Simulation summary

hexagonal NiSe (P63/mmc) was studied in PBEsol, where its D_calc equals 7.752 g/cm3, its mean NN distance equals 2.464 angstrom, its unit-cell parameter a equals 3.652 angstrom, its lattice parameter c equals 5.107 angstrom and its ⟨dNN⟩ (Ni site, 6-fold coordination) equals 2.465 angstrom. In the lab, NiSe (P63/mmc) shows a density of 7.2 g/cm³ (hexagonal, 298 K) and a = 3.67, c = 5.34 Å (NiAs type (β), X-ray powder diffraction).

Within PBE, Mg2CdAs2 (No. 164) is found to have a D_calc of 4.568 g/cm3, a mean NN distance of 2.717 angstrom, a unit-cell parameter a of 4.364 angstrom, a lattice parameter c of 6.852 angstrom and a ⟨dNN⟩ (Cd site, 6-fold coordination) of 3.005 angstrom.

Sn3Au (No. 225) was studied in PBE, where its D_calc equals 9.174 g/cm3, its mean NN distance equals 3.192 angstrom, its unit-cell parameter a equals 7.371 angstrom and its ⟨dNN⟩ (Sn site, 8-fold coordination) equals 3.192 angstrom.

Within PBE, Fe5B2Ge (No. 140) is found to have a D_calc of 7.537 g/cm3, a mean NN distance of 2.120 angstrom, a unit-cell parameter a of 5.574 angstrom, a lattice parameter c of 10.59 angstrom and a ⟨dNN⟩ (Ge site, 10-fold coordination) of 2.468 angstrom.

Within PBEsol, ditantalum pentoxide (No. 59) is found to have a D_calc of 7.585 g/cm3, a mean NN distance of 1.935 angstrom, a unit-cell parameter a of 3.846 angstrom, a length of lattice vector b of 13.02 angstrom, a lattice parameter c of 3.865 angstrom and a ⟨dNN⟩ (Ta site, 5-fold coordination) of 1.949 angstrom. In experiments on Ta2O5 (phase not stated), the density is 8.2 g/cm³ (printed as specific gravity).

rock-salt SnSb (Fm-3m) (-0.5% uniaxial strain along [001]) was studied in r2SCAN, where its D_calc equals 6.928 g/cm3, its mean NN distance equals 3.054 angstrom, its shortest bond length from Sb to its first coordination sphere equals 3.054 angstrom, its longest Sb bond length in the first coordination shell equals 3.072 angstrom and its average lateral strain equals 0.071 %. Experimentally, unstrained SnSb (B1, Fm-3m) has a density of 6.94 g/cm³.

BaWP2O8 (C2/m) was studied in PBEsol, where its D_calc equals 4.941 g/cm3, its mean NN distance equals 1.681 angstrom, its unit-cell parameter a equals 8.402 angstrom, its length of lattice vector b equals 5.304 angstrom, its lattice parameter c equals 7.727 angstrom and its β (conventional cell) equals 93.88 °.

Within PBEsol, NiAs-type cobaltous sulfide is found to have a D_calc of 6.355 g/cm3, a mean NN distance of 2.285 angstrom, a unit-cell parameter a of 3.302 angstrom, a lattice parameter c of 5.035 angstrom and a ⟨dNN⟩ (S site, 6-fold coordination) of 2.285 angstrom. In the lab, it shows a density of 5.95 g/cm³ and a = 3.374, c = 5.187 Å (NiAs type, 298 K).

Within PBE, SnAg2Cl6 (No. 128) is found to have a D_calc of 3.384 g/cm3, a mean NN distance of 2.516 angstrom, a unit-cell parameter a of 8.164 angstrom, a lattice parameter c of 8.056 angstrom and a ⟨dNN⟩ (Ag site, 8-fold coordination) of 3.354 angstrom.

Within PBEsol, CoNiSi4 (R-3m) is found to have a D_calc of 5.033 g/cm3, a mean NN distance of 2.291 angstrom, a unit-cell parameter a of 3.769 angstrom, a lattice parameter c of 18.50 angstrom and a ⟨dNN⟩ (Co site, 8-fold coordination) of 2.292 angstrom.

Ni3Pt3GeSi2 (No. 6) was studied in PBEsol, where its D_calc equals 12.64 g/cm3, its mean NN distance equals 2.342 angstrom, its unit-cell parameter a equals 6.186 angstrom, its length of lattice vector b equals 3.474 angstrom, its lattice parameter c equals 6.231 angstrom and its β (conventional cell) equals 119.1 °.

Mo2ZrHfN4 (No. 25) was studied in PBEsol, where its D_calc equals 10.11 g/cm3, its mean NN distance equals 2.172 angstrom, its unit-cell parameter a equals 2.980 angstrom, its length of lattice vector b equals 5.530 angstrom, its lattice parameter c equals 5.158 angstrom and its ⟨dNN⟩ (Mo site, 6-fold coordination) equals 2.150 angstrom.

Within PBEsol, SnHfSr2O6 (No. 225) is found to have a D_calc of 6.960 g/cm3, a mean NN distance of 2.208 angstrom, a unit-cell parameter a of 8.155 angstrom and a ⟨dNN⟩ (Hf site, 6-fold coordination) of 2.039 angstrom.

Within rev-vdW-DF2, SnPbAg2S5 (No. 156) is found to have a D_calc of 6.153 g/cm3, a mean NN distance of 2.647 angstrom, a unit-cell parameter a of 3.834 angstrom, a lattice parameter c of 14.88 angstrom and a ⟨dNN⟩ (Ag site, 6-fold coordination) of 2.651 angstrom.

rubidium tetrachloroferrate(III) (No. 123) was studied in PBEsol, where its D_calc equals 2.759 g/cm3, its mean NN distance equals 2.549 angstrom, its unit-cell parameter a equals 4.704 angstrom, its lattice parameter c equals 7.702 angstrom and its mean radius of the first coordination shell around the chlorine site equals 2.337 angstrom.

BePt2Si (No. 225) was studied in PBEsol, where its D_calc equals 13.96 g/cm3, its mean NN distance equals 2.546 angstrom, its unit-cell parameter a equals 5.881 angstrom and its ⟨dNN⟩ (Si site, 8-fold coordination) equals 2.546 angstrom.

Within rev-vdW-DF2, SnSiC2 (No. 187) is found to have a D_calc of 4.161 g/cm3, a mean NN distance of 1.955 angstrom, a unit-cell parameter a of 3.385 angstrom, a lattice parameter c of 6.868 angstrom and a ⟨dNN⟩ (Sn site, 3-fold coordination) of 1.955 angstrom.

sodium tellurate(IV) (No. 28) was studied in rVV10, where its D_calc equals 3.810 g/cm3, its mean NN distance equals 2.049 angstrom, its unit-cell parameter a equals 10.64 angstrom, its length of lattice vector b equals 4.844 angstrom, its lattice parameter c equals 3.746 angstrom and its mean radius of the first coordination shell around the sodium site equals 2.276 angstrom.

Within PBE+D3(BJ), Sn2ReNbS8 (No. 25) is found to have a D_calc of 5.278 g/cm3, a mean NN distance of 2.461 angstrom, a unit-cell parameter a of 3.377 angstrom, a length of lattice vector b of 11.63 angstrom, a lattice parameter c of 6.193 angstrom and a ⟨dNN⟩ (Re site, 6-fold coordination) of 2.398 angstrom.

4H-elemental silicon was studied in r2SCAN, where its D_calc equals 2.320 g/cm3, its mean NN distance equals 2.352 angstrom, its unit-cell parameter a equals 3.838 angstrom, its lattice parameter c equals 12.61 angstrom and its ⟨dNN⟩ (Si site, 4-fold coordination) equals 2.355 angstrom. In experiments on Si (P63/mmc), a = 3.84, c = 12.59 Å (4H, single crystal, X-ray diffraction). In experiments on Si (cubic, Fd-3m), the density is 2.33 g/cm³ (298 K).

Mn2Y2O7 (No. 227) (ε_biax = +1.5% in the (001) plane) was studied in PBEsol, where its D_calc equals 5.447 g/cm3, its mean NN distance equals 1.978 angstrom, its shortest bond length from Y to its first coordination sphere equals 2.147 angstrom, its longest Y bond length in the first coordination shell equals 2.147 angstrom and its εzz (z normal to the (001) plane) equals -1.142 %.

Within PBEsol, La2CrO6 (I-42m) is found to have a D_calc of 5.086 g/cm3, a mean NN distance of 1.981 angstrom, a unit-cell parameter a of 4.239 angstrom, a lattice parameter c of 15.47 angstrom and a ⟨dNN⟩ (Cr site, 4-fold coordination) of 1.642 angstrom.

Within PBEsol, NbTaC2 (No. 187) is found to have a D_calc of 9.572 g/cm3, a mean NN distance of 2.133 angstrom, a unit-cell parameter a of 3.694 angstrom, a lattice parameter c of 4.373 angstrom and a ⟨dNN⟩ (C site, 4-fold coordination) of 2.146 angstrom.

Within PBE, simple cubic elemental antimony is found to have a D_calc of 6.732 g/cm3, a mean NN distance of 3.108 angstrom, a unit-cell parameter a of 3.108 angstrom and a ⟨dNN⟩ (Sb site, 6-fold coordination) of 3.108 angstrom. Experimentally, Sb (Pm-3m) has a = 3.16 Å (diffraction). Experimentally, Sb (R-3m) has a density of 6.69 g/cm³ (300 K).